Computed values

tetragonal NaCuSe (P4/nmm) by LDA (remark: doubtful: the gap is so narrow that the bands may be crossed or inverted) => calculated band gap 0.08 eV
MnPbCl6 (R3) by LDA => calculated band gap 1.13 eV
tetragonal NaLaTi2O6 (P4/mmm), keeping the NaLaZr2O6 lattice by LAK => calculated band gap 1.99 eV
orthorhombic RbAuO2 (Cmcm) by HSE06@PBE => calculated band gap 3.41 eV
gamma-WO3 by optB88-vdW => calculated band gap 1.24 eV [measured: band gap 2.6 eV (bulk)]
In2Ga2AlP5 (Cm) by PBEsol => calculated band gap 1.35 eV
trigonal WSiGe (P3212), uniaxial strain ε = +1.5% along [0001] by PBEsol => calculated band gap 0.00 eV
cubic PbZrO3 (Pm-3m) by PBE => calculated band gap 2.33 eV
CdSnO2 (P4mm) by r2SCAN+rVV10 => calculated band gap 0.58 eV
monoclinic Sn2Ge3SiN8 (Cm), (001) plane strained biaxially by +1.5% by HSE06@PBE => calculated band gap 2.16 eV
rhombohedral ordered AlAs0.5Sb0.5 (R3m), uniaxial strain ε = -4.5% along [0001] by PBEsol+D3(BJ) => calculated band gap 0.41 eV
orthorhombic BaPbSn2O6 (Amm2), (001) plane strained biaxially by +0.8% by MS2 => calculated band gap 0.97 eV
3C-SiC, uniaxial strain ε = -0.5% along [001] by PBE => calculated band gap 1.30 eV [measured: unstrained SiC (β (cubic, 3C), F-43m): band gap 2.3 eV]
HfVTi2O8 (P2) by PBEsol => calculated band gap 0.00 eV
monoclinic CuInW2O8 (P2), ε = +2% along [001], all other strain components zero by GW (G₀W₀@PBE) => calculated band gap 1.04 eV
trigonal Nb2CN (P3m1), uniaxial strain ε = -3% along [1-100] by r²SCAN => calculated band gap 0.00 eV
monoclinic YInSi2O7 (C2) by HSE06@PBE => calculated band gap 5.50 eV
monoclinic Li2GaAlO4 (C2/m), (010) plane strained biaxially by +1.5% by HSE06@PBE => calculated band gap 6.31 eV
hexagonal Ti2PBr (P-6m2), (0001) plane strained biaxially by -1% by AM05 => calculated band gap 0.00 eV
orthorhombic Ca3SnSe4 (Pmmm) by WC => calculated band gap 1.16 eV
tetragonal K2LiBiCl6 (P4/mmm) by HSE06@PBE => calculated band gap 2.03 eV
Mg4GeHfO8 (P3m1) by HSE06@PBE => calculated band gap 5.07 eV
rhombohedral Cs2LiScCl6 (R-3m), (10-10) plane strained biaxially by +1.2% by PBEsol => calculated band gap 3.85 eV
Ba2MnFeO6 (P4/mmm), +3% biaxial strain in the (001) plane, other dimensions held by PBEsol => calculated band gap 0.00 eV
Na3CuI4 (R-3m) by PBEsol+U => calculated band gap 2.81 eV
TlGaSSe, sheet by HSE06 => calculated band gap 2.28 eV
trigonal LaLuAl2O6 (P-3m1) by PBE => calculated band gap 3.39 eV
trigonal NbVC (P3m1), (11-20) plane strained biaxially by +1.5% by PBE => calculated band gap 0.00 eV
orthorhombic FeSbO4 (F222) by r²SCAN => calculated band gap 2.39 eV
rhombohedral Ni3Cu3Sn2 (R-3m), at 16 GPa by AM05 => calculated band gap 0.00 eV
KAg2PS4 (I-42m) by GW (G₀W₀@PBE) => calculated band gap 2.24 eV [measured: optical gap 2.92 eV (at an unstated temperature, from a Tauc plot)]
cubic LaYOsMg (F-43m), keeping the LuYOsMg lattice by PBE => calculated band gap 0.00 eV